DFT results

formula, space group, system, theory, remark, result, experimental value
InAl₂BP₄, Pm, -, DFT-PBE, -, density 3.224 g/cm³; mean distance to the nearest neighbour 2.229 Å; lattice constant a 7.601 Å; lattice constant b 3.771 Å; lattice constant c 10.91 Å; β of the conventional cell 90.30 °, -
cubic germanium telluride, -, "(100) face, 6.0 Å film", PBEsol+SOC, "doubtful: the cells may differ in a second way, such as a distortion that only some of them made, so their differences needn't come from the stated change", electron affinity 3.5 eV, "GeTe (R3m): electron affinity 4.2 eV (2e+20 carriers per cm³, from Al-Al2O3-GeTe junction, tunnelling)"
TiCuAl, P3m1, -, PET-OMAD-S (machine-learned potential), -, shear modulus (Hill average) 32.93 GPa; Young's modulus (Hill average) 89.90 GPa; elastic constant C11 168.3 GPa; elastic constant C12 82.77 GPa; elastic constant C13 69.95 GPa; elastic constant C33 220.9 GPa, -
W₂MoS₆, Cm, "atomically thin sheet, 2 layers", PBE+D3(BJ), doubtful, ionization energy 5.3 eV, -
sulfur (S), P3₂21, "Bi_S center, 1 in 27", WC, -, net spin moment of the cell 1 μB; largest spin moment on one atom 0.202 μB, -
GaPSe4, I-4, "(100) surface, 12.0 Å film", revPBE, -, ionization energy 5.4 eV, -
YSc₂Al₃N₆, C2, -, DFT-HSE06, -, calculated widest gap near the Fermi level 2.029 eV; calculated gap between filled and empty levels 2.029 eV, -
rutile GeO2, P42/mnm, "(100) surface, 11.2 Å film", DFT-PBE, -, mean distance to the nearest neighbour 1.877 Å; distance between the film's outermost nuclei 10.94 Å; shortest distance between two atoms 1.838 Å, -
3R-molybdenum disulfide, R3m, "atomically thin sheet, 2 layers", HSE06@PBE, doubtful, electron affinity 3.9 eV, MoS2 (P63/mmc): electron affinity 4 eV
PbSn₃O₄, P4mm, "atomically thin sheet, 2 layers", HSE06@PBE, doubtful, ionization energy 4.3 eV, -
Li₃Ga₂, R-3m, "Al_Ga center, 1 in 14", DFT-PBEsol, -, lattice constant a 4.347 Å; lattice constant c 13.82 Å; mean distance from the doped site to its 14 nearest neighbours 2.883 Å; change in volume per atom 0.479 %, -
tellurium-I, -, "(0001) face, 10.0 Å film", PBEsol+D3(BJ), doubtful: it includes the strain energy of another functional's geometry, surface energy 0.9 J/m2, -
ThS₃, P2₁/m, -, r²SCAN+D3(BJ), -, mean electron effective mass 0.79 m_e, -
zinc-blende SiGe, F-43m, -, DFT-PBEsol, -, volume 21 Å³/atom, -
Cs₄NaLiCo₂F₁₂, R3m, -, MACE-MPA-0 (machine-learned potential), -, highest zone-centre vibration of the computed cell 493.4 cm⁻¹, -
In2Ga2ScAlN6, P1, -, PET-OMat-S+D3(BJ) (machine-learned potential), -, transverse speed of sound in a polycrystal 3.597 km/s; elastic Debye temperature 508.2 K, -
aluminum chloride (AlCl₃), -, "Ge_Al center in a sheet, 12.5% Ge", HSE06+D3(BJ), -, electron affinity 5.8 eV, -
Na₂Li₄MnCl₈, I4/mmm, -, DFT-PBE, -, bulk modulus 24 GPa, -
rhombohedral K₂Sn₂O₃, R-3m, "Bi_Sn center, 1 in 8", DFT-r2SCAN, doubtful, net spin moment of the cell 0.250 μB; largest spin moment on one atom 0.076 μB, -
Sb4Se3SI4, Pm, -, PET-OMat-S+D3(BJ) (machine-learned potential), -, volume 30 Å³/atom, -
Ga3InN4, Cm, "(010) surface, 5.0 Å film", DFT-r2SCAN, -, electron affinity 4.5 eV, -
alpha-TiPt, -, "(001) face, 9.6 Å film", DFT-PBE, doubtful: it includes the strain energy of another functional's geometry, surface energy 1.9 J/m2, -
Ta₃NbO₁₀, Cm, -, HSE06@PBE, -, calculated widest gap near the Fermi level 3.762 eV; calculated gap between filled and empty levels 3.762 eV, -
In₂GaAlO₆, P-6m2, "neutral V_In center, 30-atom cell", DFT-PBEsol, -, mean outward shift of the defect site's first shell of neighbours 0.241 Å; largest shift of a host atom 0.262 Å, -
rock-salt SrS, Fm-3m, "(001) surface, 12.1 Å film", DFT-PBE, -, calculated band gap 2.6 eV, "bulk SrS (Fm-3m): band gap 4.32 eV (an indirect gap, at an unstated temperature)"
ilmenite-type LiNbO3, R-3, -, DFT-PBE, -, calculated widest gap near the Fermi level 3.952 eV; calculated gap between filled and empty levels 3.952 eV, "LiNbO3 (ferroelectric, R3c): optical gap 3.78 eV (direct, optical absorption)"
cubic double perovskite Ba₂CaMoO₆, -, "(110) face, 5.9 Å film", DFT-r2SCAN, -, calculated band gap 2.9 eV, -
Cd3TeSe2, Cm, -, DFT-PBEsol, -, formation energy -0.5 eV/atom, -
CdHgSTe, P3m1, "(11-20) face, 4.4 Å film", PET-MAD-S 1.6 (machine-learned potential), -, surface energy 0.2 J/m2, -
InGaPAs, R3m, "(11-20) face, 6.1 Å film", DFT-PBE, doubtful: it includes the strain energy of another functional's geometry, surface energy 0.5 J/m2, -
titanium monosilicide (TiSi), -, "(100) surface slab, about 7 Å thick, with Hf for the outermost Ti", DFT-PBEsol, -, density of states within about 0.2 eV of the Fermi level 0.514 states/eV per atom, -
C15 TiCo2, Fd-3m, "Ni substituting for Co, 1 in 16", DFT-r2SCAN, -, density of states within about 0.4 eV of the Fermi level 1.314 states/eV per atom, -